Computed values

We ran N12 on Ni5CuAl4 (P4/mmm) (on the lattice of Ni5CuGa4) and found that its density of electronic states g(E) within roughly 0.2 eV on either side of the Fermi level is 0.448 states/eV per atom. When C18H10Cl2O2S2 (P-1) is calculated with r²SCAN+D3(BJ) (remark: doubtful), the hole effective mass m_h* harmonically averaged over directions is 5.693 m_e. We ran PET-OMat-S (machine-learned potential) on hexagonal PdCo4Fe (P6/mmm) and found that its bulk modulus K is 175 GPa. We ran optB88-vdW on trigonal NbSn2TiSe8 (P3m1) and found that its density of electronic states g(E) within roughly 0.4 eV on either side of the Fermi level is 0.329 states/eV per atom. We ran LDA on tetragonal Sn2NiPd (P4mm) ((001) plane strained biaxially by +3%) and found that its theoretical energy gap is 0.00 eV. When tetragonal Al5RhCo4 (P4/mmm) is calculated with MS-B86bl (remark: doubtful: it includes the strain energy of another functional's geometry), the E_form is -0.74 eV/atom. When LaRuCoSi2 (I-4m2) is calculated with PET-OMat-S (machine-learned potential) (remark: without LO-TO splitting), the highest phonon wavenumber at q = 0 (without LO–TO splitting) is 409 cm-1. We ran WC on tetragonal UAsSe (P4/nmm) and found that its magnetic moment per atom is 0.75 μB/atom. Experiment gives it a saturation moment per atom of 0.43 μB (4.2 K, spontaneous moment from easy-axis magnetisation). We ran PET-OMAD-S (machine-learned potential) on tetragonal AgCs2GeBr5Cl (I4mm) and found that its volume per atom is 30.3 Å³/atom. When hexagonal Bi2SnZr6 (P-62m) is calculated with PBEsol, the density of electronic states g(E) within roughly 0.2 eV on either side of the Fermi level is 0.446 states/eV per atom, the Voigt–Reuss–Hill shear modulus is 43.71 GPa, the Young's modulus (Voigt–Reuss–Hill average) is 116.0 GPa, the stiffness matrix element C11 is 174.3 GPa, the stiffness matrix element C12 is 97.64 GPa and the stiffness matrix element C13 is 79.41 GPa. When Sn5Ge10C (P3m1) is calculated with MACE-MPA-0 (machine-learned potential), the stiffness matrix element C44 is 18.10 GPa, the VRH Poisson's ratio is 0.337, the empirically estimated Vickers hardness is 3.159 GPa, the polycrystalline longitudinal sound velocity is 3.970 km s⁻¹, the shear sound speed (polycrystalline) is 1.969 km s⁻¹ and the Debye temperature (elastic) is 223.2 K. We ran HSE06 on SrCo3 (R-3m) and found that its theoretical energy gap is 0.00 eV. When rhombohedral Ge5Si8C (R3m) ((0001) plane strained biaxially by -1%) is calculated with vdW-DF, the density of electronic states g(E) within roughly 0.4 eV on either side of the Fermi level is 0.056 states/eV per atom, the E_strain is 2.253 meV/atom and the mean biaxial stress (tension positive) is -1.784 GPa. We ran vdW-DF-C09 on monoclinic Cu9Au2PtNi3 (Cm) and found that its density of electronic states g(E) within roughly 0.4 eV on either side of the Fermi level is 0.708 states/eV per atom. When orthorhombic Mo2TiWTe8 (Imm2) is calculated with rev-vdW-DF2, the volume per atom is 25.6 Å³/atom. We ran PBEsol on tetragonal CoRb2CsO4 (I-4m2) and found that its volume per atom is 20.0 Å³/atom. When trigonal Ni5Co2Fe3 (P3m1) is calculated with PBEsol, the E_form is 0.03 eV/atom. When hexagonal SnPd2 (P6_3/mmc) is calculated with PET-OMat-S (machine-learned potential), the E_form is -0.51 eV/atom. When triclinic PdZrHfS6 (P1) ((010) plane strained biaxially by +2%) is calculated with WC, the theoretical energy gap is 0.65 eV. We ran LDA on trigonal SnTiS2Te2 (P-3m1) (remark: doubtful: it relaxed to a cell whose proportions differ from the given one's by over 8%) and found that its E_form is -0.65 eV/atom. We ran LDA on tetragonal ordered Nb0.375Ta0.625 (P4/mmm) (remark: doubtful: it includes the strain energy of another functional's geometry) and found that its E_form is 0.02 eV/atom. When K2SeF2Cl4 (I4/mmm) is calculated with PBEsol, the electron effective mass m* is 0.73 m_e. We ran TASK on tetragonal GaHg2AgTe4 (I-4) and found that its theoretical energy gap is 0.38 eV. We ran PBEsol on MnFe4 (C2/m) (+3.6% biaxial strain in the (001) plane) and found that its a is 11.98 angstrom, its lattice constant b is 4.104 angstrom, its c-axis lattice parameter is 2.368 angstrom, its density is 8.050 g cm⁻³, its average distance from each atom to its closest neighbor is 2.368 angstrom and its shortest bond length from Fe to its first coordination sphere is 2.368 angstrom. When quaternary Heusler CoFeCrGe (F-43m) ((001) plane strained biaxially by -1.6%) is calculated with LDA, the magnetic moment per atom is 0.75 μB/atom. Experimentally, unstrained CoFeCrGe (F-43m) has a saturation moment per atom of 0.7625 μB (polycrystal, 1.8 K, VSM). When orthorhombic Ni5Mn (Cmmm) is calculated with PBEsol, the density of electronic states g(E) within roughly 0.2 eV on either side of the Fermi level is 1.179 states/eV per atom, the spin polarization around the Fermi energy is -20.34 %, the largest atomic spin magnetic moment is 3.071 μB, the MAE per atom (> 0 for easy axis) is 0.013 meV/atom, the K_u is 0.191 MJ/m³ and the orbital moment of the most magnetic element is 0.012 μB. When orthorhombic Ag3Sr (Pnma) is calculated with LDA, the E_form is -0.19 eV/atom. We ran r2SCAN on orthorhombic Ni5IrTaTi (Pmm2) and found that its theoretical energy gap is 0.00 eV. We ran r2SCAN on triclinic Si6CSn4Ge (P1) and found that its volume per atom is 22.5 Å³/atom. We ran r²SCAN+rVV10 on monoclinic SnGe3Se3Te (Pm) ((001) plane strained biaxially by -1.2%) and found that its electron effective mass m* is 0.23 m_e. We ran HSE06 on Y2PdMn3Ga4 (P-4m2) and found that its magnetic moment per atom is 1.24 μB/atom. We ran HSE06 on rhombohedral SnNiIrZr (R3m) (-2.4% [11-20] uniaxial strain) and found that its density of electronic states g(E) within roughly 0.2 eV on either side of the Fermi level is 0.478 states/eV per atom and its mean Fermi velocity ⟨v_F⟩ is 5.054 10⁵ m/s.